Calculated properties

orthorhombic GeTiO4(100) surface (Cmmm), 12.8 Å film
functional: SevenNet-0 (machine-learned potential)
surface energy: 0.46 J/m²

tetragonal Fe2PCl (P4mm)
functional: DFT (LDA)
density of states within about 0.2 eV of the Fermi level: 0.732 states/eV per atom
mean Fermi velocity: 2.324 10⁵ m/s
spin polarisation near the Fermi level: -27.58 %
largest spin moment on one atom: 2.011 μB

corundum-type diindium trisulfide, In-site Pb (Pb_In), 1 in 12
functional: WC
remark: doubtful
net spin moment of the cell: 0.250 μB
largest spin moment on one atom: 0.044 μB

tetragonal TaWCo6 (P4/mmm), neutral W-on-Co antisite defect (W_Co) (next to 8 Co and 4 W), under -3.6% of biaxial strain in the (001) plane, 32-atom cell, from the pure elements
functional: PET-OMat-S (machine-learned potential)
formation energy: 2.15 eV

MgZnO2 (P4/mmm)
functional: DFT (LDA)
remark: doubtful: it includes the strain energy of another functional's geometry
energy of mixing from ZnO and MgO in the Fm-3m structure: -9.781 meV/atom

tetragonal Ru2Al3 (I4/mmm), neutral Al vacancy (V_Al) (next to 9 Al and 5 Ru), 25-atom cell, Al-rich
functional: SevenNet-0 (machine-learned potential)
formation energy: 2.59 eV

monoclinic ordered AlP0.5Sb0.25As0.25 (Pm)
functional: DFT-PBE
remark: doubtful: it includes the strain energy of another functional's geometry
energy of mixing from Al2PAs and Al2PSb in the R3m structure: 11.51 meV/atom

Bi2Te3 (R-3m), sheet, 1 layer
functional: HSE06@PBE
electron affinity: 4.11 eV
expt.: Bi2Te3 (R-3m): electron affinity = 5.2 eV

ScSbS3, Sc-site Pb (Pb_Sc) in a sheet, 14.3% Pb
functional: DFT-PBEsol
remark: doubtful
ionization potential: 6.38 eV

NiAs-type chromium(II) telluride(11-20) surface, 6.1 Å film
functional: DFT-r2SCAN
net magnetic moment: 2.00 μB per atom

rhombohedral TiAl4(11-20) surface (R-3m), 8.8 Å film
functional: DFT-r2SCAN
computed band gap: 0.00 eV

orthorhombic PtNiCu2 (Pmm2)
functional: DFT-PBEsol
lowest optical phonon at the zone centre (negative if imaginary): 107.8 cm⁻¹

rhombohedral ordered In0.6Al0.4As(11-20) surface (R3m), 6.3 Å film
functional: DFT (LDA)
electron affinity: 4.75 eV

monoclinic ScSi2NbTe8 (Cm), neutral Si vacancy (V_Si) (next to 1 Sc and 3 Te), 36-atom cell
functional: DFT-HSE06
computed gap between filled and empty levels: 0.000 eV
net spin moment of the cell: 0.000 μB
largest spin moment on one atom: 0.000 μB

monoclinic MgZnCdO3 (Cm)
functional: DFT-PBEsol
volume: 13.2 Å³ per atom

WMo3S4Se4 (P3m1), P substituting for Se (site 4 of 4), 25% P
functional: DFT-PBEsol
remark: doubtful
net spin moment of the cell: 0.002 μB
largest spin moment on one atom: 0.001 μB

monoclinic ordered Cd0.5Zn0.5WO4 (P2), neutral H interstitial defect (H_i), 24-atom cell
functional: DFT-PBEsol
net spin moment of the cell: 1 μB

Al5P2As3 (I-4m2), (100) surface, 4.0 Å film
functional: DFT-HSE06
electron affinity: 3.41 eV

B1 lead monoselenide
functional: PET-OMAD-S (machine-learned potential)
bulk modulus: 48 GPa
expt.: bulk modulus = 47.7 GPa (cubic, from elastic constants)

trigonal ordered AlP0.5Sb0.5(11-20) surface (P3m1), 8.2 Å film
functional: WC
remark: doubtful: it includes the strain energy of another functional's geometry
surface energy: 0.57 J/m²

TaMo (Cmmm)
functional: optB88-vdW
density of states within about 0.2 eV of the Fermi level: 0.657 states/eV per atom
mean Fermi velocity: 7.098 10⁵ m/s

orthorhombic Na5LiC6 (Imm2)
functional: DFT-r2SCAN
mean distance from Na to its 7 nearest neighbours: 2.685 Å

Al2Ga2Te2SeS, sheet
functional: DFT-HSE06
computed band gap: 1.91 eV

tetragonal cobalt(II,III) sulfide (I4_1/amd)
functional: DFT-PBE
density of states within about 0.4 eV of the Fermi level: 0.664 states/eV per atom

rhombohedral ordered In0.5Al0.5N (R3m), N-site S (S_N) (next to 1 Al and 3 In), 1 in 14
functional: DFT (LDA)
remark: doubtful: it includes the strain energy of another functional's geometry
substitution energy: 1.99 eV

monoclinic ZrSnSe4 (P2/m), isolated sheet, 1 layer
functional: DFT (LDA)
density of states within about 0.2 eV of the Fermi level: 0.230 states/eV per atom

trigonal Si2CGe (P3m1)
functional: DFT-PBE
lattice constant a: 3.463 Å
lattice constant c: 5.949 Å

orthorhombic VTaNbC3(010) surface (Imm2), 8.7 Å film
functional: DFT-PBEsol
work function: 3.86 eV

chalcopyrite ZnGeP2 (I-42d), (110) surface, 3.8 Å film
functional: DFT-PBE
ionization potential: 5.66 eV

fluorite-type strontium difluoride
functional: WC
volume: 16.1 Å³ per atom
expt.: volume = 16.26 Å³/atom (diffraction)

monoclinic ordered Hf0.5Ti0.5O2(001) surface (P2/c), 5.1 Å film
functional: r²SCAN+D3(BJ)-ATM
computed band gap: 3.25 eV
expt.: Hf0.5Ti0.5O2 (orthorhombic, Pbcn): optical gap = 3.42 eV (film, as deposited, indirect allowed transition, XPS Hf:Ti 0.48:0.52, optical absorption)

tetragonal germanium (P4_32_12), neutral Ge vacancy (V_Ge) (site 1 of 2), 24-atom cell, from the pure elements
functional: Tersoff (force field)
formation energy: 1.47 eV